Simulation summary

Within HSE06, ScIn5N6 in P3m1 is found to have a theoretical smallest valence-to-conduction band gap at the same k-point of 1.217 eV and a hole effective mass (harmonic mean over directions) of 0.398 m0.
SrGe2Br3Cl3 in Cm was studied in r2SCAN+rVV10, where its cell volume per atom equals 29.0 Å3/atom.
Within PET-OMat-S (machine-learned potential), RuCo2Ag in P3m1 (at 6 GPa) is found to have a cell volume per atom of 13.0 Å3/atom.
NiAg2SnTe4 in I-42m was studied in SevenNet-l3i5 (machine-learned potential), where its lowest Γ-point phonon frequency excluding acoustic modes (imaginary reported as negative) equals 26.03 cm-1.
W2GaC in R3m was studied in MACE-MPA-0 (machine-learned potential), where its K0 equals 201 GPa.
BaLaCuS2Se in Cmcm was studied in r2SCAN+D4, where its hole effective mass (harmonic mean over directions) equals 0.785 m0.
Within r2SCAN+D3(BJ)-ATM, B-V2O5 in C2/c (+1.5% biaxial strain in the (010) plane) is found to have a cell volume per atom of 10.3 Å3/atom. As measured, unstrained V2O5 (Pmmn) has a volume of 12.91 Å³/atom (diffraction).
Within HSE06, GaAl2P3 in I-4m2 (at 1 GPa) is found to have a theoretical E_gap of 2.27 eV.
Within SevenNet-0 (machine-learned potential), LuHfNbO6 in P-31c is found to have a G_VRH of 67.00 GPa, an E_Hill of 174.6 GPa, a C11 of 276.9 GPa, a C12 of 136.0 GPa, a C13 of 104.9 GPa and a C33 of 157.3 GPa.
Within r2SCAN, Cu4SnSiS6 in Cm (-3.6% biaxial strain in the (001) plane) (remark: without LO-TO splitting) is found to have a highest-frequency Γ mode without LO–TO splitting of 552 cm-1.
Within HSE06, Hf2CrN in P-3m1 is found to have an electronic DOS in a window of about ±0.4 eV centered on the Fermi energy of 0.398 states/eV per atom and a maximum site-projected spin moment of 4.118 μ_B.
Within HSE06, FeNi2Te4 in C2/m (at 10 GPa) is found to have a theoretical E_gap of 0.00 eV.